First-principles data

Experimentally, LiIO3 (P63) has a volume of 13.44 Å³/atom (diffraction). Calculations on LiIO3 (P63) with DFT-PBEsol yield a volume of 12.8 Å³/atom.
Calculations on monoclinic Pb4SSe3 (C2/m, monoclinic) with SCAN yield a computed smallest direct gap of 0.630 eV.
Calculations on a neutral F interstitial in Ga5Al3P5As3 (P1) (32-atom cell, from the pure elements) with DFT (r2SCAN) yield a formation energy of -2.38 eV.
Calculations on the (11-20) facet of hexagonal La-Ag-Pb compound LaAgPb (P6_3mc, hexagonal) (film 4.9 angstroms in thickness) with SOGGA yield an ionization potential of 3.79 eV.
Calculations on the (100) facet of tetragonal Sr-Cu-Ga compound SrCu4Ga4 (I4/m, tetragonal) (film 8.3 angstroms in thickness) with hybrid DFT (HSE06) yield a computed band gap of 0.00 eV.
Calculations on the (10-10) facet of hexagonal Mg-Y-Zn-Al compound Mg3Y3Zn2Al (P-62m, hexagonal) (film 19.7 angstroms in thickness) with DFT-PBEsol yield a work function of 3.22 eV.
Calculations on orthorhombic YPt4Ge (yttrium platinum germanide) (Pmma, orthorhombic) with HISS yield a density of states within about 0.4 eV of the Fermi level of 0.242 states/eV per atom.
Calculations on the (001) facet of tetragonal Pt-Cu compound PtCu4 (I4/m, tetragonal) (film 3.7 angstroms in thickness) with PET-OMAD-S (machine-learned potential) yield a surface energy of 1.90 J/m2.
Calculations on the (11-20) surface of CaCu2Al (R3m) (10.4 Å film) with DFT (r2SCAN) yield a work function of 3.80 eV.
With HSE06+D3(BJ), we obtain for a substitutional Zn impurity at the In site (site 1 of 4) in triclinic Ga4In4Se7Te (P1, triclinic) (substitution level 1/8) (remark: doubtful: it includes the strain energy of another functional's geometry) a substitution energy of 0.67 eV.
With MACE-MPA-0 (machine-learned potential), we obtain for trigonal NaLiZnO2 (sodium lithium zinc oxide) (P3m1, trigonal) a volume of 11.3 Å³/atom.
Calculations on Ag substituting for Pd (next to 2 Mg and 10 Pd) in MgPd5 (R32) (1 in 20) with DFT (r2SCAN) yield a lattice constant a of 4.817 Å, a lattice constant c of 13.67 Å, a mean distance from the doped site to its 12 nearest neighbours of 2.800 Å and a change in volume per atom of 0.653 %.
Calculations on neutral antisite Au on the Sc sublattice (8-fold site) in tetragonal Sc-Pt-Au compound Sc3Pt2Au (P4/mmm, tetragonal) (pure-element reservoirs, 24-atom supercell) with OFR2 (remark: doubtful: it includes the strain energy of another functional's geometry) yield a formation energy of 1.34 eV.
Calculations on the (11-20) surface of InCrO2 (R-3m) (9.0 Å film) with DFT-PBEsol yield a work function of 4.06 eV.
Calculations on a neutral Ag vacancy in orthorhombic Mg-Ag-Zn compound Mg5Ag2Zn (Pbam, orthorhombic) (32 atoms/cell) with DFT (LDA) yield a density of states within about 0.4 eV of the Fermi level of 0.286 states/eV per atom.
With DFT-PBEsol, we obtain for a substitutional Hg impurity at the Zn site in tetragonal Zr-Cu-Zn compound Zr2Cu2Zn (P4/mbm, tetragonal) (substitution level 1/6) a substitution energy of -0.34 eV.
Calculations on a substitutional Nb impurity at the W site (next to 6 S) in hexagonal WSSe (P-6m2, hexagonal) (substitution level 1/8) with PET-OMat-S+D3(BJ) (machine-learned potential) yield a substitution energy of -1.05 eV.
With DFT (r2SCAN), we obtain for tetragonal SrLiAgO2 (strontium lithium silver oxide) (P-4m2, tetragonal) an electron effective mass of 0.73 m_e.
With WC, we obtain for orthorhombic Sb4SeTe5 (Imm2, orthorhombic) a density of states within about 0.2 eV of the Fermi level of 0.654 states/eV per atom.
With DFT (r2SCAN), we obtain for the (001) surface of Sc3Se2S (Immm) (5.7 Å film) a mean distance to the nearest neighbour of 2.579 Å, a distance between the film's outermost nuclei of 4.027 Å and a shortest distance between two atoms of 2.460 Å.
With r2SCAN+D3(BJ)-ATM, we obtain for the (100) facet of tetragonal Ba-Pt-In compound BaPt4In6 (I-42m, tetragonal) (film 10.6 angstroms in thickness) a density of states within about 0.2 eV of the Fermi level of 0.514 states/eV per atom.
Calculations on the (10-11) surface of BaBi2O6 (P-31m) (7.4 Å film) with hybrid DFT (HSE06) yield an electron affinity of 4.74 eV.
Calculations on a substitutional Pd impurity at the Si site in tetragonal zirconium(IV) silicate (I4_1/amd, tetragonal) (substitution level 1/6) with WC (remark: doubtful: it includes the strain energy of another functional's geometry) yield a substitution energy of 10.33 eV.
Calculations on a substitutional As impurity at the Te site (site 2 of 3) in triclinic Ti2Zr2Se5Te3 (P1, triclinic) (substitution level 1/9) with HSEsol yield a density of states within about 0.4 eV of the Fermi level of 0.139 states/eV per atom.
With DFT-PBEsol, we obtain for orthorhombic Co-Ga-Sn compound CoGaSn (Ima2, orthorhombic) (remark: doubtful: the cell and its end members may not have kept one structure) an energy of mixing from CoSn2 and CoGa2 in the I4/mcm structure of 48.84 meV/atom.
With TASK, we obtain for neutral antisite Sn on the S sublattice (3-fold site) in a sheet of ditin trisulfide (30 atoms/cell) (remark: doubtful) an electron affinity of 4.96 eV.
With DFT (r2SCAN), we obtain for the (010) surface of Zr8N2O (C2/m) (11.5 Å film) a work function of 2.97 eV.
Calculations on hexagonal In2TeSe (P-6m2, hexagonal) with PBEsol+D3(BJ) (remark: doubtful: it includes the strain energy of another functional's geometry) yield a formation energy of -0.28 eV/atom.
Calculations on the (11-20) surface of GeHfO3 (R3m) (11.5 Å film) with r2SCAN+D3(BJ) yield a computed smallest direct gap of 3.295 eV.
Calculations on monoclinic H2V2O5 (C2/m, monoclinic) with DFT (r2SCAN) yield a magnetic moment of 0.22 μB/atom.
With TASK, we obtain for a substitutional Mn impurity at the vanadium site in rhombohedral TiVO3 (titanium vanadium oxide) (R3c, rhombohedral) (substitution level 1/8) a net spin moment of the cell of 2 μB and a largest spin moment on one atom of 4.492 μB.
With HISS, we obtain for the (100) facet of orthorhombic Zn2Cd3S3Se2 (Imm2, orthorhombic) (film 4.0 angstroms in thickness) an electron affinity of 3.24 eV.